Calculated properties

1. Pd6SnSb [#123]: DFT-r2SCAN volume per atom 16.1 Å3/atom
2. Ba4Pd3 [#220]: DFT-r2SCAN volume per atom 33.8 Å3/atom
3. Rh4In3Al [#123]: DFT-r2SCAN volume per atom 15.7 Å3/atom
4. Mg3Zr3N [#227]: DFT-r2SCAN volume per atom 18.7 Å3/atom
5. Fe5Sn(PO4)6 [#146]: r2SCAN+U volume per atom 12.2 Å3/atom
6. BaSm2Te4 [#62]: r2SCAN+rVV10 volume per atom 36.5 Å3/atom [experimental value: volume 36.07 Å³/atom (diffraction)]
7. K2U3N6 [#12]: DFT-r2SCAN volume per atom 18.9 Å3/atom
8. C14H10CuN2O8 [P-1]: r2SCAN+rVV10 volume per atom 9.0 Å3/atom [experimental value: volume 9.48 Å³/atom (293 K, diffraction)]
9. La4PTe3 [#139]: r2SCAN+rVV10 volume per atom 32.3 Å3/atom
10. AcMgGeBr [#166]: r2SCAN+rVV10 volume per atom 30.6 Å3/atom
11. Y5Sn4 [#193]: DFT-r2SCAN volume per atom 27.6 Å3/atom
12. KLiSr2Cl6 [#146]: r2SCAN+rVV10 volume per atom 28.9 Å3/atom